TiTaGe (space group I4/mmm)
functional: DFT (PBEsol)
K0: 158 GPa

NbMnRuIr (space group No. 216), biaxial ε∥ = -0.5%, (111) plane
functional: PET-OMat-S (machine-learned potential)
energy relative to the unstrained structure: 1.045 meV per atom
avg. in-plane stress (+ = tension): -2.227 GPa

BaAg2SiSe4 (space group I-42m), +1% biaxial strain in the (001) plane
functional: MS-B86bl
energy relative to the unstrained structure: 1.075 meV per atom
avg. in-plane stress (+ = tension): 0.652 GPa

rock salt ScN (space group No. 225), uniaxial [111] strain of +4.5%, laterally clamped
functional: hybrid DFT (HSE06)
remark: without LO-TO splitting
highest phonon wavenumber at q = 0 (without LO–TO splitting): 264 cm^-1
expt.: ScN (Fm-3m): highest zone-centre phonon = 340.7 cm⁻¹ (film, spectroscopic ellipsometry)

BaCa2Sb2 (space group No. 164)
functional: DFT (r2SCAN)
electron effective mass: 0.54 m_0

Fe7Ga (space group No. 139), biaxial ε∥ = -1.5%, (110) plane
functional: DFT (r2SCAN)
remark: without LO-TO splitting
highest phonon wavenumber at q = 0 (without LO–TO splitting): 312 cm^-1

ordered Ac2NOBr0.5Cl0.5 (space group No. 21)
functional: DFT (PBEsol)
electron effective mass: 0.34 m_0

MgHgS2 (space group Pmc21)
functional: PET-OMat-S+D3(BJ) (machine-learned potential)
atomic volume: 24.0 Å³ per atom

K2NaCuF6 elpasolite
functional: SCAN
net spin moment: 0.20 μB/atom

tetragonal SiS2
functional: DFT (r2SCAN)
static εr: 7.1

Tl2SnPbSe3 (space group No. 8), constrained to the Tl2SnPbS3 lattice
functional: DFT (r2SCAN)
density of electronic states g(E) within roughly 0.2 eV on either side of the Fermi level: 0.015 states/eV per atom

Sn6SiO8 (space group No. 216), sheared by +1.12% between the [110] and [001] axes
functional: DFT (r2SCAN)
remark: without LO-TO splitting
highest phonon wavenumber at q = 0 (without LO–TO splitting): 884 cm^-1

HfPtSe3Te (space group No. 156), biaxial ε∥ = +0.75%, (0001) plane
functional: HSEsol
calculated direct gap Eg,dir: 1.137 eV

In4Al2N5P (space group No. 156)
functional: DFT (r2SCAN)
heat of formation: -0.39 eV/atom

CaLa2Ru (space group No. 166)
functional: hybrid DFT (HSE06)
heat of formation: -0.19 eV/atom

Ni2GaSb (space group No. 187)
functional: TM
atomic volume: 15.2 Å³ per atom